{"formula": "BaSr2Sn3O9", "sg": "P-3m1, no. 164", "xc": "LAK", "remark": "doubtful: it includes the strain energy of another functional's geometry", "heat of formation [eV per atom]": -2.5}
{"formula": "willemite-II Si3N4", "measured": "Si3N4 (phase not stated): formation enthalpy -787.8 kJ/mol (298.15 K)", "xc": "r2SCAN+D4", "remark": "doubtful: it includes the strain energy of another functional's geometry", "heat of formation [eV per atom]": -1.3}
{"formula": "InAlNSb", "sg": "P3m1, no. 156", "xc": "PBE+D4", "heat of formation [eV per atom]": 0.0}
{"formula": "body-centered tetragonal Li3BN2", "measured": "Li3BN2 (P42/mnm): formation enthalpy -534 kJ/mol (give or take 0.029)", "xc": "PET-OMat-S+D3(BJ) (machine-learned potential)", "heat of formation [eV per atom]": -1.0}
{"formula": "LaSc2N3", "sg": "P-3m1, no. 164", "xc": "PET-OMat-S (machine-learned potential)", "heat of formation [eV per atom]": -1.6}
{"formula": "Sn2Ge3SiN8", "sg": "C2/m, no. 12", "xc": "r2SCAN", "remark": "doubtful: it includes the strain energy of another functional's geometry", "heat of formation [eV per atom]": -0.1}
{"formula": "InAl2BSb4", "sg": "R3m, no. 160", "xc": "r2SCAN+D3(BJ)-ATM", "heat of formation [eV per atom]": 0.1}
{"formula": "Tl4PtNiH4", "sg": "P4/mmm, no. 123", "xc": "PBE", "remark": "doubtful: it includes the strain energy of another functional's geometry", "heat of formation [eV per atom]": 0.2}
{"formula": "cubic ReO3", "case": "started as Im-3", "measured": "formation enthalpy -620 kJ/mol (298 K)", "xc": "PBEsol", "heat of formation [eV per atom]": -1.7}
{"formula": "SbNiO3", "sg": "R3, no. 146", "xc": "PBE", "heat of formation [eV per atom]": -1.0}
{"formula": "HfZr3O8", "sg": "P-4m2, no. 115", "xc": "WC", "remark": "doubtful: it includes the strain energy of another functional's geometry", "heat of formation [eV per atom]": -3.5}
{"formula": "WNb3S7Se", "sg": "P3m1, no. 156", "xc": "LDA", "remark": "doubtful: it includes the strain energy of another functional's geometry", "heat of formation [eV per atom]": -1.1}
{"formula": "TaNbCN", "sg": "P31m, no. 157", "xc": "PET-OMAD-S (machine-learned potential)", "heat of formation [eV per atom]": -0.9}
{"formula": "Hf4AlN3", "sg": "P6_3/mmc, no. 194", "xc": "vdW-DF-cx", "remark": "doubtful: it includes the strain energy of another functional's geometry", "heat of formation [eV per atom]": -1.6}
{"formula": "In2Ga2P3F3", "sg": "R3, no. 146", "xc": "PBE", "remark": "doubtful: it includes the strain energy of another functional's geometry", "heat of formation [eV per atom]": -0.9}
{"formula": "CaMgFeH6", "sg": "F-43m, no. 216", "xc": "PBE", "heat of formation [eV per atom]": -0.4}
{"formula": "RuRhAl2", "sg": "P2/m, no. 10", "xc": "PBEsol", "heat of formation [eV per atom]": -0.9}
{"formula": "Mg4Se3Te", "sg": "P3m1, no. 156", "xc": "PBEsol", "heat of formation [eV per atom]": -1.1}
{"formula": "Cu2BaGeO4", "sg": "P-3m1", "xc": "r2SCAN", "remark": "doubtful: it includes the strain energy of another functional's geometry", "heat of formation [eV per atom]": -1.0}
{"formula": "HfZrTi2Si4", "sg": "Pmmm, no. 47", "xc": "PET-MAD-S 1.6 (machine-learned potential)", "heat of formation [eV per atom]": -0.5}
{"formula": "Cr4OS3Cl4", "sg": "Pmm2, no. 25", "xc": "PBE", "remark": "doubtful: it includes the strain energy of another functional's geometry", "heat of formation [eV per atom]": -1.1}
{"formula": "LaLuIn2O6", "sg": "R32, no. 155", "xc": "PBEsol", "heat of formation [eV per atom]": -2.5}
{"formula": "CuScTe2", "sg": "R-3m, no. 166", "xc": "optB88-vdW", "remark": "doubtful: it includes the strain energy of another functional's geometry", "heat of formation [eV per atom]": -0.7}
{"formula": "Pt7Si4", "sg": "Imm2, no. 44", "xc": "PET-OMat-S (machine-learned potential)", "heat of formation [eV per atom]": -0.6}